InP (indium phosphide), -3% uniaxial strain along [110] by PET-OMat-S (machine-learned potential) -> lowest zone-centre optic mode frequency (negative when imaginary) 286.4 cm-1
GeSSe in P3m1 by optB86b-vdW -> computed energy band gap 0.00 eV
Mo3WS8 in Pmm2, -3% biaxial strain in the (010) plane by PBE+D3(BJ) -> a-axis lattice constant 3.055 angstrom, lattice parameter b 12.21 angstrom, length of lattice vector c 5.292 angstrom, crystallographic density Dx 6.123 g/cm^3, mean NN distance 2.382 angstrom, shortest W–X distance (X in the first shell) 2.383 angstrom
ZnSe (zinc selenide) in P6_3mc, on the lattice of ZnS by DFT-LDA -> VRH shear modulus G 21.45 GPa, Young's modulus (Voigt–Reuss–Hill average) 61.14 GPa, elastic tensor component C11 161.8 GPa, elastic tensor component C12 131.3 GPa, elastic tensor component C13 107.3 GPa [measured: unstrained ZnSe (F-43m): shear modulus = 29.1 GPa, Young's modulus = 71 GPa (298 K, Irtran 4)]
NiPtCu2 in P3m1 by DFT (PBE) -> ρ0λ averaged over transport directions 7.436 10⁻¹⁶ Ω m², ρλ figure of merit for basal-plane transport 6.365 10⁻¹⁶ Ω m², ρ × λ parallel to the c axis 11.21 10⁻¹⁶ Ω m²
NaCl-type cadmium sulfide by PET-OMat-S (machine-learned potential) -> K0 66 GPa [measured: CdS (wurtzite, P63mc): bulk modulus = 62 GPa (298 K)]
HfZrO4 (HZO) in Pc, -2% uniaxial strain along [010] by DFT (PBE) -> longest Zr bond length in the first coordination shell 2.290 angstrom
GeSi3 in Fmm2, -2% biaxial strain in the (100) plane by Tersoff (force field) -> strain-induced change in total energy 9.410 meV per atom, average in-plane stress (tensile positive) -3.524 GPa
MgSnO3 (magnesium metastannate) in R32, +1.2% uniaxial strain along [11-20] by PET-OMat-S (machine-learned potential) -> strain-induced change in total energy 1.028 meV per atom, uniaxial stress (tension positive) 2.350 GPa
K2IBr in P4/mmm by SevenNet-0 (machine-learned potential) -> K0 15 GPa
NbTa2CN2 in Cm by PW91 -> average DOS within approximately ±0.4 eV of the Fermi level 0.238 states/eV per atom
B2 AlIr in Pm-3m by DFT (PBE) (remark: doubtful: the smearing may have much effect on the result) -> VRH shear modulus G 90.95 GPa, Young's modulus (Voigt–Reuss–Hill average) 241.3 GPa, elastic tensor component C11 305.4 GPa, elastic tensor component C12 194.5 GPa, Voigt-Reuss-Hill Poisson ratio ν_VRH 0.326, longitudinal sound velocity vl (polycrystalline) 5.157 km s⁻¹
rutile GeO2 in P42/mnm by DFT (PBEsol) (remark: doubtful) -> computed energy band gap 1.56 eV [measured: band gap = 4.68 eV (rutile)]
Co17Th2 in R-3m, +3% uniaxial strain along [11-20] by DFT (r2SCAN) -> average DOS within approximately ±0.4 eV of the Fermi level 0.982 states/eV per atom, near-EF spin polarization -66.72 %, max. atomic spin moment ms 1.876 μ_B
Sc3In2N5 in I4/mmm by TPSS (remark: doubtful: it includes the strain energy of another functional's geometry) -> formation energy -1.07 eV/atom
TiVGe2 in P-6m2 by DFT (PBEsol) -> average DOS within approximately ±0.2 eV of the Fermi level 0.639 states/eV per atom, ⟨vF⟩ 4.086 10⁵ m/s